First-principles data

- trigonal Hf6ON2 (P-31m, #162), (10-10) surface: r²SCAN E_surf 2.05 J/m^2
- hexagonal Ti3N (P6_3/mmc, #194), (10-10) surface: r²SCAN work function φ 3.94 eV
- rhombohedral LiAg3Ta4O12 (R3c, #161): r²SCAN enthalpy of formation -2.39 eV atom⁻¹
- Tc3NiPd2 (P63/mmc): r²SCAN mass per unit volume 11.36 g/cc, signed distance to the hull of all other phases (positive above) 80 meV/atom, atomization energy per atom 5.29 eV atom⁻¹, electronic density of states at the Fermi level N(EF) 0.77 per eV per atom
- tetragonal Ba3Lu2O5Cl2 (I4/mmm, #139): DD-RSH-CAM with spin-orbit coupling calculated DD-RSH-CAM minimum direct gap minus fundamental gap 0.00 eV
- TlAg16Al7B8Se32 (P-4): r2SCANh enthalpy of formation -0.43 eV atom⁻¹
- tetragonal V2Re (I4/mmm, #139), (1 0 1) surface: LDA work function φ 4.13 eV
- AlAsO4 (P2/c): r²SCAN mean atomic volume 8.8 Å³/atom [measured: AlAsO4 (P3121): volume 13.61 Å³/atom (173 K, diffraction)]
- trigonal Ti2Ta3Hg2C4 (P-3m1, #164): r²SCAN mean atomic volume 13.3 Å³/atom
- Ca2AgN (Cmcm): r²SCAN enthalpy of formation -0.71 eV atom⁻¹
- Rb2SrTaO3N (Pc): r²SCAN ion-clamped dielectric constant (r²SCAN) 3.68
- orthorhombic LaTi3TaN5 (Pmmn, #59): r²SCAN enthalpy of formation -1.68 eV atom⁻¹
- monoclinic Na2DyReO6 (P2_1/c, #14), (0 1 0) surface: r²SCAN E_surf 1.07 J/m^2
- tetragonal Zr4Ru3Ag2 (I4/mmm, #139): r²SCAN mean atomic volume 18.0 Å³/atom
- monoclinic Bi2ThO5 (C2/m, #12): r2SCAN+U mass per unit volume 9.16 g/cc
- Ti8TaW11N20 (Pm), neutral N vacancy: r²SCAN change in total cell magnetization due to one vacancy 0.00 μB